strontium bismuth bromide (Sr₃BiBr₃) (#221) by HSE => atomic volume 39.0 Å^3/atom
PbNaSeI (#160) by PET-MAD-S 1.6 (machine-learned potential) => atomic volume 31.8 Å^3/atom
Ge3Sn5 (P-43m) by LDA => atomic volume 29.2 Å^3/atom
vanadium hafnium niobium carbide (VHf₂NbC₄) (#47) by MACE-MPA-0 (machine-learned potential) => atomic volume 11.5 Å^3/atom
HgCd₂STe₂ (#44) by PET-MAD-S 1.6 (machine-learned potential) => atomic volume 31.9 Å^3/atom
TeS (#186) by PET-MAD-S 1.6 (machine-learned potential) => atomic volume 38.9 Å^3/atom
Sc₂SbTe (#166) by PET-OMat-S (machine-learned potential) => atomic volume 25.6 Å^3/atom
Ga3In2S2 (R-3m) by PET-OMAD-S (machine-learned potential) => atomic volume 20.2 Å^3/atom
2H-SnS2 (P-3m1), -0.8% biaxial strain in the (10-10) plane by CHGNet 0.3.0+D3(BJ) (machine-learned potential) => atomic volume 22.3 Å^3/atom
Bi₃ScSe₄Te₂ (#8) by PET-OMAD-S+D3(BJ) (machine-learned potential) => atomic volume 27.1 Å^3/atom
InGaZnO4 (R3m), +1.5% uniaxial strain along [1-100] by GGA-PBEsol => atomic volume 11.7 Å^3/atom
YHBr2 (P63/mmc), +1.2% biaxial strain in the (0001) plane by PET-MAD-S 1.6+D3(BJ) (machine-learned potential) => atomic volume 22.4 Å^3/atom
LaCoAl5 (P4/mmm) by AM05 => atomic volume 18.1 Å^3/atom
lead cadmium telluride (Pb₄CdTe₅) (#87) by HSE => atomic volume 33.3 Å^3/atom
magnesium rhodium antimonide (MgRhSb) (#216) by GGA-PBEsol => atomic volume 19.7 Å^3/atom
SrLaGe4 (I-4m2) by rMS-RPBEl => atomic volume 25.0 Å^3/atom
lithium niobium oxide (Li₃NbO₄) (#121) by r²SCAN => atomic volume 11.3 Å^3/atom; vs experimental value: Li3NbO4 (C2/m): volume = 9.39 Å³/atom (20 K, diffraction)
Sn2Si3C4Ge (P3m1), -0.5% uniaxial strain along [11-20] by HSE => atomic volume 14.3 Å^3/atom
strontium calcium ruthenium phosphide (SrCa₃Ru₄P₄) (#107) by optB88-vdW => atomic volume 21.5 Å^3/atom
copper mercury lead sulfide (Cu₂HgPbS₄) (#121) by PET-OMat-S (machine-learned potential) => atomic volume 22.8 Å^3/atom
TiHfO4 (I41/a) by SevenNet-0 (machine-learned potential) => atomic volume 10.7 Å^3/atom
LaAu₄Ag₂ intermetallic (#139) by GGA-PBEsol => atomic volume 19.5 Å^3/atom
α-Ta₂C (#164) by GGA-PBEsol => atomic volume 13.6 Å^3/atom; vs experimental value: volume = 13.77 Å³/atom (293 K, diffraction)
hafnium zirconium platinum sulfide (HfZrPtS₆) (#156), +2.25% (0001) biaxial strain by HSE06+D3(BJ) => atomic volume 20.6 Å^3/atom